Simulation summary

* CuSrBaO₂Te [P4/mmm], superlattice with a 2 + 2 repeat: MACE-MPA-0 (machine-learned potential) enthalpy of formation -1.80 eV per atom
* Sn₂NiCoCu₄ [C2/m], superlattice with a 2 + 2 repeat: SevenNet-0 (machine-learned potential) mean atomic volume 13.8 Å³/atom
* Ga₂SeS, nanosheet, bilayer, 0° twist, S atop Ga: DFT (LDA) (remark: doubtful) electron affinity χ 3.93 eV
* ZrWSn2S8 [C2/m]: DFT (r2SCAN) near-Fermi-level density of states (DOS, window half-width ≈ 0.4 eV) 0.357 states/eV per atom
* CoNiSi2Ge2 [P4/mmm], 2 + 2 superlattice: revPBE (remark: doubtful: it includes the strain energy of another functional's geometry) enthalpy of formation -0.25 eV per atom
* In₂TeSe, nanosheet: DFT-PBE (remark: doubtful) electron affinity χ 4.10 eV
* NiCoSi₄ [P4/mmm]: DFT (r2SCAN) near-Fermi-level density of states (DOS, window half-width ≈ 0.4 eV) 0.176 states/eV per atom
* Zr3Hg [Pm-3n]: DFT (LDA) enthalpy of formation -0.31 eV per atom
* WO2, sheet: PBE0@PBE valence band maximum below the vacuum level 7.13 eV
* TaNbS2Te2 [P3m1]: rev-vdW-DF2 enthalpy of formation -0.77 eV per atom
* W [Im-3m]: PW91 calculated electronic band gap 0.00 eV [lab value: band gap 0 eV (a metal, no gap)]
* GaIn₂AsPSb [Pc], superlattice with a 2 + 2 repeat: DFT-PBEsol density 5.321 g/cm³, average distance from each atom to its closest neighbor 2.536 Å, length of lattice vector a 10.51 Å, length of lattice vector b 8.516 Å, unit-cell edge length c 7.353 Å, cell angle beta (conventional cell) 90.11 deg
* K₂SeBr₆ [Fm3̄m]: DFT (r2SCAN) average electron effective mass 0.36 m_0
* GaAlCdS₄ [P2], superlattice with a 2 + 2 repeat: SevenNet-0 (machine-learned potential) enthalpy of formation -0.84 eV per atom
* TiZrSr₂O₆ [P4/mmm], superlattice with a 2 + 2 repeat: DFT-PBE (remark: doubtful) hole effective mass mh* harmonically averaged over directions 1.365 m_0
* PbFCl-type BaFBr: DFT-PBEsol hole effective mass mh* harmonically averaged over directions 1.027 m_0, largest normal-mode wavenumber at the simulation cell's Brillouin-zone center 262.4 1/cm
* Zn₂SeS [P3m1], superlattice with a 2 + 2 repeat: DFT-PBEsol mean atomic volume 20.8 Å³/atom
* InTe, nanosheet, double layer, 180° relative rotation, Te facing a hollow of the other layer: PET-OMat-S+D3(BJ) (machine-learned potential) bilayer E_bind per unit area 0.306 J m⁻²
* ZnHgCdS₃ [P3m1]: DFT-PBEsol hole effective mass mh* harmonically averaged over directions 0.185 m_0
* GaAlPSb [Pm], superlattice with a 1 + 1 repeat: PW91 (remark: doubtful: it includes the strain energy of another functional's geometry) enthalpy of formation -0.29 eV per atom
* YLaO₃ [P3m1]: DFT-PBE length of lattice vector a 3.812 Å, unit-cell edge length c 6.047 Å, density 6.018 g/cm³, average distance from each atom to its closest neighbor 2.333 Å, mean separation ⟨d⟩ between lanthanum and its 7 closest neighbors 2.499 Å
* Pb₂Cd₂SSeTe₂ [Pm], superlattice with a 1 + 1 repeat: MACE-MPA-0 (machine-learned potential) compression modulus 14 GPa
* In3Ga3P2As2Sb2 [Pmm2], 1 + 1 superlattice: hybrid DFT (HSE06) calculated electronic band gap 0.60 eV
* VAlSe₄ [P2/m]: DFT (r2SCAN) magnetic moment 0.08 Bohr magnetons per atom